As measured, TlFeS2 (raguinite) has a density of 6.4 g/cm³ (measured specific gravity). Calculations on TlFeS2 (Ima2) with HSE06 hybrid DFT yield a computed least direct gap of 2.27 eV and a density of 5.25 g/cm³. With r²SCAN+U, we obtain for trigonal Li5Co2F12 (P312, no. 149) a computed least direct gap of 1.84 eV. Experiment gives K2SiO3 (phase not stated) a density of 2.27 g/cm³. With HSE06 hybrid DFT, we obtain for orthorhombic K2SiO3 (Cmcm, no. 63) a computed least direct gap of 5.57 eV, a density of 2.55 g/cm³ and an energy above competing phases of 12 meV/atom. With r2SCAN meta-GGA, we obtain for MnO (P4/nmm) a computed least direct gap of 1.69 eV. With HSE06 hybrid DFT, we obtain for rhombohedral RbPF6 (R-3, no. 148) a computed least direct gap of 10.02 eV. With HSE06 hybrid DFT, we obtain for orthorhombic Cs2Au2BrCl5 (Cmmm, no. 65) a computed least direct gap of 0.67 eV. When ZnV2O6 (C2/m) is measured, the smallest direct gap is 2.6 eV (powder, diffuse reflectance). With HSE06 hybrid DFT, we obtain for monoclinic ZnV2O6 (C2, no. 5) a computed least direct gap of 4.65 eV. Calculations on tetragonal FeAsO4 (I41md, no. 109) with HSE06 hybrid DFT yield a computed least direct gap of 2.50 eV. With r2SCAN meta-GGA, we obtain for monoclinic TiSnO4 (P2/c, no. 13) a computed least direct gap of 3.34 eV. Calculations on orthorhombic Cs2TaTe3 (Imm2, no. 44) with GGA-PBE yield a computed least direct gap of 0.44 eV. Calculations on CsYbBr3 (Pnma) with HSE06 hybrid DFT yield a computed least direct gap of 3.08 eV. With HSE06+D3, we obtain for monoclinic CdAsO2Cl (P21, no. 4) a computed least direct gap of 3.99 eV, a density of 5.08 g/cm³ and an energy above competing phases of 0 meV/atom. With HSE06 hybrid DFT, we obtain for NaScPb (F-43m) a computed least direct gap of 1.26 eV. With HSE06 hybrid DFT, we obtain for triclinic Pd2Se3Cl (P-1, no. 2) a computed least direct gap of 1.38 eV. With HSE06 hybrid DFT, we obtain for β-K2CO3 a computed least direct gap of 5.79 eV. Calculations on tetragonal AgUF6 (P42/mcm, no. 132) with r²SCAN+U yield a computed least direct gap of 1.56 eV. With HSE06 hybrid DFT, we obtain for Cs2SnO3 (Cmcm) a computed least direct gap of 4.28 eV. In experiments on Ni(OH)2 (P-3m1), the optical gap is 3.7 eV (approximate, p-type, discharged electrode material, optical absorption). With r²SCAN+rVV10, we obtain for theophrastite (Ni(OH)2) a computed least direct gap of 3.14 eV. With r2SCAN meta-GGA, we obtain for orthorhombic CsTl4F5 (Cmcm, no. 63) a computed least direct gap of 3.26 eV. Calculations on monoclinic Sr2CdWO6 (P21/c, no. 14) with HSE06 hybrid DFT yield a computed least direct gap of 4.76 eV. With HSE06 hybrid DFT, we obtain for tetragonal PbYbF4 (I41/amd, no. 141) a computed least direct gap of 1.68 eV, a density of 7.82 g/cm³ and an energy above competing phases of 154 meV/atom. Calculations on rhombohedral CsBiO3 (R-3, no. 148) with HSE06 hybrid DFT yield a computed least direct gap of 2.55 eV. Calculations on monoclinic Rb3CrI5F (Pm, no. 6) with r²SCAN+rVV10 yield a computed least direct gap of 0.95 eV. With HSE06 hybrid DFT, we obtain for trigonal LuCuTe2 (P3m1, no. 156) a computed least direct gap of 2.17 eV. With r²SCAN+rVV10, we obtain for monoclinic Mg3SbAs (C2/m, no. 12) a computed least direct gap of 0.88 eV. Calculations on rhombohedral RbLaMg7As6 (R3, no. 146) with HSE06 hybrid DFT yield a computed least direct gap of 1.96 eV. Experiment gives CuBS2 (I-42d) an optical gap of 3.61 eV (at an unstated temperature, by diffuse reflectance, on a powder). With r²SCANh, we obtain for chalcopyrite CuBS2 a computed least direct gap of 2.60 eV and a density of 4.09 g/cm³. As measured, K3As (hexagonal, P63/mmc) has a density of 2.14 g/cm³ (calculated density). With HSE06 hybrid DFT, we obtain for rhombohedral K3As (R3m, no. 160) a computed least direct gap of 0.18 eV, a density of 1.80 g/cm³ and an energy above competing phases of 68 meV/atom. Calculations on tetragonal Gd2CrO6 (I-42m, no. 121) with r2SCAN meta-GGA yield a computed least direct gap of 2.75 eV. Calculations on orthorhombic Cs2PdSb2 (Cmcm, no. 63) with HSE06 hybrid DFT yield a computed least direct gap of 1.52 eV. Calculations on orthorhombic K2NaGaP2 (Ibam, no. 72) with HSE06 hybrid DFT yield a computed least direct gap of 2.20 eV. With r²SCAN+U, we obtain for tetragonal LiMgFeF6 (P-421m, no. 113) a computed least direct gap of 3.39 eV.